| Compound | Symmetry | Case | expt. | Method | Remark | Result |
|---|---|---|---|---|---|---|
| TiSnPtSe<sub>6</sub> (titanium tin platinum selenide) | P3m1 | - | - | HSE06+D3(BJ) | - | elastic modulus C<sub>44</sub> 20.03 GPa; Poisson's ratio ν<sub>H</sub> in the Hill approximation 0.242 |
| MoNi3 | Pm-3n | - | - | PET-OMat-S (machine-learned potential) | - | E<sub>f</sub> -0.01 eV/atom |
| intermetallic Zn<sub>3</sub>Al | C2/m | -1% biaxial strain in the (010) plane | - | r²SCAN | - | electronic density of states near the Fermi level (within about 0.2 eV) 0.260 states/eV per atom; mean Fermi velocity ⟨v<sub>F</sub>⟩ 14.06 10⁵ m/s |
| L12 Ti3Al | Pm-3m | - | Ti3Al (P63/mmc): band gap = 0 eV (metallic, no gap) | TM | - | computed bandgap 0.00 eV |
| NbMo2 | P4/nmm | - | - | PET-MAD-S 1.6 (machine-learned potential) | - | V/N 16.5 Å³/atom |
| intermetallic Pt<sub>3</sub>Au<sub>2</sub>Cu | P-3m1 | -1.5% uniaxial strain along [1-100], other dimensions held | - | r²SCAN | without LO-TO splitting | highest optical phonon frequency at Γ 247 cm-1 |
| GeBiTe3 | R-3 | +1.5% uniaxial strain along [1-100] | - | r²SCAN+D3(BJ) | - | lattice constant a 7.436 Å; lattice parameter c 21.58 Å; ρ 6.470 g/cm^3; mean nearest-neighbor separation 2.671 Å; shortest Te–neighbor distance in the first coordination shell 2.592 Å; d<sub>max</sub> from Te to its first coordination shell 2.595 Å |
| Hf<sub>4</sub>InGaC<sub>2</sub> (hafnium indium gallium carbide) | P-6m2 | - | - | DFT-LDA | - | V/N 16.2 Å³/atom |
| monoclinic Cu<sub>2</sub>SiS<sub>3</sub> | - | +3% biaxial strain in the (001) plane, other dimensions held | unstrained Cu2SiS3 (Cc): band gap = 2.56 eV (powder) | B3LYP | - | computed direct band gap 2.602 eV |
| Ga<sub>2</sub>InBAs<sub>4</sub> | R3m | -1.6% biaxial strain in the (0001) plane | - | PET-MAD-S 1.6 (machine-learned potential) | - | V/N 21.2 Å³/atom |
| Ga<sub>2</sub>In<sub>2</sub>AsSb<sub>3</sub> | Pm | - | - | HISS | - | m<sub>e</sub>* 0.04 mₑ |
| PbZn<sub>2</sub>SrTeSe<sub>3</sub> | Pm | - | - | GGA-PBEsol | - | V/N 27.9 Å³/atom |
| H3OBr | R3m | - | - | DD-RSH-CAM | - | computed direct band gap 7.812 eV |
| intermetallic MgTaAu<sub>2</sub> | I4/mmm | on the lattice of MgTaIr2 | - | GGA-PBEsol | - | bulk resistivity × MFP, basal plane 9.159 10⁻¹⁶ Ω m²; product of resistivity and electron mean free path along the c direction 13.15 10⁻¹⁶ Ω m² |
| rutile tungsten dioxide | P4<sub>2</sub>/mnm | +1% biaxial strain in the (100) plane | - | r²SCAN | - | electronic density of states near the Fermi level (within about 0.2 eV) 0.261 states/eV per atom; orientationally averaged unscreened plasma frequency 4.115 eV; mean ρ<sub>0</sub> × λ over crystal directions 16.78 10⁻¹⁶ Ω m²; total energy per atom referenced to zero strain 2.523 meV per atom; half-trace of the in-plane stress tensor (compression negative) 3.680 GPa |
| GaAlTe2 | P-6m2 | - | - | DFT-LDA | without LO-TO splitting | highest optical phonon frequency at Γ 434 cm-1 |
| intermetallic Ag<sub>8</sub>Al | I4/mmm | -3% biaxial strain in the (110) plane | - | HSE | doubtful | total energy per atom referenced to zero strain 9.726 meV per atom |
| Mg<sub>2</sub>Zn<sub>3</sub>O<sub>5</sub> (magnesium zinc oxide) | I-4m2 | -2% biaxial strain in the (001) plane | - | r²SCAN | - | V/N 11.7 Å³/atom |
| intermetallic IrRhCu<sub>2</sub> | P4mm | - | - | revTPSS | - | V/N 12.7 Å³/atom |
| 3R-molybdenum diselenide | - | - | - | PBEsol+DMFT | - | largest lasting magnetic moment of any d shell in the paramagnetic regime 0.000 μB; largest equal-time local magnetic moment of any d shell 1.750 μB |
| intermetallic ScHf<sub>3</sub>Ti<sub>2</sub> | P-62m | - | - | rMS-RPBEl | - | V/N 20.9 Å³/atom |
| double perovskite WCdBa<sub>2</sub>O<sub>6</sub> | - | - | - | GGA-PBEsol | - | static dielectric constant κ 42.7 |
| A-type yttrium oxide | - | - | Y2O3 (Ia-3): band gap = 5.5 eV | HSE | - | computed direct band gap 6.193 eV |
| Ca<sub>3</sub>PBr<sub>3</sub> | Pm-3m | -1.5% uniaxial strain along [001], other dimensions held | - | DFT-LDA | - | total energy per atom referenced to zero strain 2.165 meV per atom; uniaxial normal stress (compression negative) -1.792 GPa |